First-principles data

Within HSE12s, the (100) face of B19 AuTi in Pmma (13.8 Å thick) is found to have a theoretical energy gap of 0.0 eV.
A sheet of TaWMo3S10 in Cm (2 layers) was studied in r2SCAN+D3(BJ), where its theoretical energy gap equals 0.0 eV.
Within HISS, the (11-20) face of BiLuO3 in R3c (11.8 Å thick) is found to have a theoretical energy gap of 4.2 eV.
The (010) face of ordered NaCl0.8Br0.2 in C2/m (8.0 Å thick) was studied in HISS, where its theoretical energy gap equals 5.9 eV.
The (100) face of Ga2Ti2Y in I4/mmm (4.0 Å thick) was studied in PBEsol+SOC, where its theoretical energy gap equals 0.0 eV.
Within HISS, the (110) surface of WRu3CoSi5 in P4mm (6.2 Å film) is found to have a theoretical energy gap of 0.0 eV.
ordered Zr0.75Ti0.25Te3 in Cm was studied in HSE06+D3(BJ), where its theoretical energy gap equals 0.0 eV.
Within vdW-DF3-opt1, Cs2AsP2 in C2/m is found to have a theoretical energy gap of 0.6 eV.
SmNi4Sn2 in I4/mcm was studied in HSE06 hybrid DFT, where its theoretical energy gap equals 0.0 eV.
Within N12-SX, the (11-20) face of HgSbP in P3m1 (9.6 Å thick) is found to have a theoretical energy gap of 0.3 eV.
The (001) face of Al5Ga2N7 in C2/m (12.8 Å thick) was studied in HSE06 hybrid DFT, where its theoretical energy gap equals 3.0 eV.
The (110) face of SrSiAs2 in I-42d (12.6 Å thick) was studied in DFT (PBEsol), where its theoretical energy gap equals 0.8 eV.
The (100) face of PbCa2 in Pnma (14.7 Å thick) was studied in HSEsol, where its theoretical energy gap equals 0.5 eV. In experiments on bulk PbCa2 (Pnma), the band gap is 0.46 eV (temperature dependence of resistivity).
Within HSE06 hybrid DFT, Al4InPSb4 in I-4 is found to have a theoretical energy gap of 1.8 eV.
The (010) face of Be2MgS3 in Cc (10.9 Å thick) was studied in HSE06 hybrid DFT, where its theoretical energy gap equals 4.4 eV.
Within HSE06 hybrid DFT, CdV2Cl6 in C2/m (remark: not the ground state) is found to have a theoretical energy gap of 3.3 eV.